Calculated properties

According to GGA-PBEsol, Ir1 O4 Sn1 (space group I41md) has an a of 6.541 Å and a c-axis length of 6.420 Å.

At the GGA-PBE level, N at the O position in cupric oxide (CuO) (space group P42/mmc) (12.5% N substitution) shows an a of 2.946 Å, a c-axis length of 5.140 Å, a doped-site bond distance d_avg, averaged over the 4 nearest neighbours of 1.927 Å and a per-atom volume change ΔV/V_0 of -0.796 %.

At the LDA level, a (111) film of Mg3Lu (about 10 Å thick) shows an a of 6.384 Å, an avg. NN distance r_NN of 3.100 Å and a distance between the outermost atomic planes of 7.900 Å.

At the GGA-PBEsol level, K at the Sr position in strontium selenide (SrSe) (space group I4/mmm) (1-in-16 doping, with +3% equibiaxial strain parallel to (001)) shows an a of 4.512 Å, a c-axis length of 6.170 Å, a doped-site bond distance d_avg, averaged over the 6 nearest neighbours of 3.255 Å and a per-atom volume change ΔV/V_0 of 0.215 %.

At the GGA-PBE level, In2SeS (space group Pmn21) shows an a of 4.087 Å, a length of lattice vector b of 4.941 Å, a c-axis length of 10.86 Å, a calculated density of 5.159 g/cm3, an avg. NN distance r_NN of 2.587 Å and a shortest interatomic contact of 2.544 Å.

According to r²SCAN, Ga1 In1 S3 (space group R3c) has an a of 6.386 Å, a c-axis length of 17.16 Å, a calculated density of 4.615 g/cm3, an avg. NN distance r_NN of 2.414 Å and a shortest interatomic contact of 2.378 Å.

According to GGA-PBE, Cd2 Ge1 S8 Si1 Zn2 (space group C2/m) has an a of 12.84 Å, a length of lattice vector b of 7.359 Å and a c-axis length of 7.360 Å.

According to GGA-PBE, a (110) film of InSb (about 9 Å thick) has an a of 4.693 Å, a length of lattice vector b of 6.637 Å, an avg. NN distance r_NN of 2.857 Å and a distance between the outermost atomic planes of 7.656 Å.

According to GGA-PBEsol, Sn at the Hf position in delta-hafnium nitride (25% Sn substitution) has an a of 4.577 Å, a doped-site bond distance d_avg, averaged over the 6 nearest neighbours of 2.289 Å and a per-atom volume change ΔV/V_0 of 5.933 %.

At the r²SCAN level, N substituting for O in α-quartz SiO2 (space group P3221) (1 in 18) shows an a of 4.940 Å, a c-axis length of 5.433 Å, a doped-site bond distance d_avg, averaged over the 2 nearest neighbours of 1.706 Å and a per-atom volume change ΔV/V_0 of 0.834 %.

At the GGA-PBE level, O at the N position (site 1 of 3) in Al4 N3 P1 (space group Pm) (biaxially strained by +1.5% in the ordered crystal's own (001) plane, 1 out of 12) shows an a of 5.407 Å, a length of lattice vector b of 3.349 Å, a c-axis length of 5.770 Å, a doped-site bond distance d_avg, averaged over the 4 nearest neighbours of 2.046 Å and a per-atom volume change ΔV/V_0 of 0.660 %.

At the GGA-PBEsol level, CdZn3O4 (space group Pm) shows an a of 5.370 Å, a length of lattice vector b of 3.299 Å, a c-axis length of 5.803 Å, a calculated density of 6.017 g/cm3, an avg. NN distance r_NN of 1.991 Å and an average bond length from Cd to its 4 closest atoms of 2.171 Å.

According to r²SCAN+D3(BJ), Sn at the Ti position in Hf1 Se2 Te2 Ti1 (space group P3m1) (1 in every 4 substituted) has an a of 3.817 Å, a c-axis length of 12.91 Å, a doped-site bond distance d_avg, averaged over the 6 nearest neighbours of 2.812 Å and a per-atom volume change ΔV/V_0 of 3.496 %.

When NbSe2 (P63/mmc) is measured, a = 3.447, c = 12.55 Å (powder XRD) and the density is 6.3 g/cm³ (hexagonal, 298 K). At the PBE+D3(BJ) level, niobium diselenide (NbSe2) (space group P63/mmc) shows an a of 3.423 Å, a c-axis length of 12.57 Å, a calculated density of 6.530 g/cm3, an avg. NN distance r_NN of 2.594 Å and a mean spacing of neighbouring layers of 6.285 Å.

At the r²SCAN level, O at the N position (next to 4 In and 2 Y) in In3 N4 Y1 (space group Pm-3m) (1 in every 16 substituted) shows an a of 4.749 Å, a doped-site bond distance d_avg, averaged over the 6 nearest neighbours of 2.423 Å and a per-atom volume change ΔV/V_0 of 1.037 %.

At the GGA-PBE level, Te at the As position (next to 4 In) in As2 Ga1 In2 Sb1 (space group P3m1) (1 in every 8 substituted) shows an a of 4.442 Å, a c-axis length of 10.85 Å, a doped-site bond distance d_avg, averaged over the 4 nearest neighbours of 2.938 Å and a per-atom volume change ΔV/V_0 of 3.221 %.